Simulation summary

Ti5As3 [P63/mcm]
functional: SOGGA
theoretical E_gap: 0.0 eV

HgCu5 [P4/mmm]
functional: r²SCAN
theoretical E_gap: 0.0 eV

TiNb3S8 [P-3m1]
functional: rev-vdW-DF2
R(589 nm): 32.36 %
refractive index at a wavelength of 589 nm: 1.941
extinction coefficient κ (λ = 589 nm): 1.682
refractive index at a wavelength of 193 nm: 1.528
extinction coefficient κ (λ = 193 nm): 1.977

C7H4BrNO [P21]
functional: DD-r2SCANH
theoretical smallest direct gap: 5.097 eV

GeSe [I4/mmm]
functional: r2SCAN+rVV10
atomic volume: 22 A^3/atom
experimental value: GeSe (Pnma): volume = 22.57 Å³/atom (diffraction)

IrPd7 [Fm-3m]
functional: GGA-PBEsol
theoretical E_gap: 0.0 eV

Fr3RbCu4 [Pmmm], (001) biaxial strain, ε = -0.5%
functional: r²SCAN
atomic volume: 40 A^3/atom

Pb2AlNbO6 [Fm-3m]
functional: GGA-PBEsol
conduction-band effective mass: 0.56 m_0

Zn5HgSe3Te3 [P3m1]
functional: Stillinger-Weber (force field)
remark: without LO-TO splitting
ω_max(Γ): 313 cm-1

GaBPAs [R3m]
functional: r2SCAN+D3(BJ)
theoretical smallest direct gap: 0.616 eV

Ta6IrRh [Pm-3]
functional: GGA-PBEsol
VRH Poisson's ratio: 0.288
isotropic aggregate VP: 4.934 km s⁻¹
shear sound speed (polycrystalline): 2.690 km s⁻¹
Debye temperature derived from elastic moduli: 349.5 K

Nb2PtLi3 [Pmm2]
functional: PET-OMat-S (machine-learned potential)
remark: doubtful: it relaxed to a cell whose proportions differ from the given one's by over 8%
arithmetic mean of the Voigt and Reuss shear moduli: 27.17 GPa
aggregate Young's modulus Y (VRH): 71.83 GPa
VRH Poisson's ratio: 0.322
isotropic aggregate VP: 3.889 km s⁻¹
shear sound speed (polycrystalline): 1.994 km s⁻¹
Debye temperature derived from elastic moduli: 262.4 K